First-principles data

Task: estimate the MACE-MPA-0 (machine-learned potential) result for copper aluminum oxide (space group P3m1, #156).
Answer: volume per atom 12 Å³ per atom
As measured, CuAlO2 (R-3m) has a volume of 10.04 Å³/atom (diffraction).

Task: estimate the PET-MAD-S 1.6 (machine-learned potential) result for Nb3Ir (space group Pm-3n).
Answer: volume per atom 17 Å³ per atom
Measurements on Nb3Ir (Pm-3n) find a volume of 16.92 Å³/atom (diffraction).

Q: What does DFT (PBE) give for VTiGe2Si2 (space group P2, #3) (periodic 2/2 multilayer)?
A: The volume per atom is 14 Å³ per atom.

Task: estimate the AM05 result for ordered Cd0.5Zn0.25Hg0.25S0.5Se0.5 (space group R3m, #160) (periodic 2/2 multilayer).
Answer: volume per atom 26 Å³ per atom

Q: What does PET-OMAD-S (machine-learned potential) give for In2Ga2Sb3P (space group Cmm2) (1 + 1 superlattice)?
A: The volume per atom is 29 Å³ per atom.

Q: What does rev-vdW-DF2 give for ordered Zr0.5Ti0.5SeS (space group P-3m1, #164) (periodic 2/2 multilayer)?
A: The volume per atom is 22 Å³ per atom.

Q: What does r2SCAN meta-GGA give for BiAgLi2 (space group F-43m, #216)?
A: The volume per atom is 19 Å³ per atom.
In the lab, it shows a volume of 19.10 Å³/atom (diffraction).

Q: What does DFT (PBEsol) give for ordered Ba0.5Sr0.5ZrO3 (space group Fm-3m, #225)?
A: The volume per atom is 14 Å³ per atom.

Task: estimate the SevenNet-0 (machine-learned potential) result for ordered In0.5Ga0.5As0.5P0.5 (space group Pmm2, #25).
Answer: volume per atom 25 Å³ per atom

Q: What does MACE-MPA-0 (machine-learned potential) give for CoZr2P (space group P21/m, #11)?
A: The volume per atom is 17 Å³ per atom.

Q: What does SevenNet-0 (machine-learned potential) give for Al2In2ScYN6 (space group P3m1, #156) (periodic 2/2 multilayer)?
A: The volume per atom is 12 Å³ per atom.

Task: estimate the DFT (PBEsol) result for In3NPAs (space group P3m1, #156).
Answer: volume per atom 23 Å³ per atom

Q: What does PET-OMat-S (machine-learned potential) give for AlTi2Sb (space group Pmmm, #47)?
A: The volume per atom is 18 Å³ per atom.

Q: What does PET-MAD-S 1.6 (machine-learned potential) give for SnSi2Ge3 (space group Imm2, #44)?
A: The volume per atom is 24 Å³ per atom.

Task: estimate the RPBE result for wurtzite AlN (space group P63mc).
Answer: volume per atom 11 Å³ per atom
In experiments on AlN (P63mc), the volume is 10.43 Å³/atom (diffraction).

Q: What does PET-OMat-S (machine-learned potential) give for SnZnRu2 (space group P4/mmm, #123)?
A: The volume per atom is 15 Å³ per atom.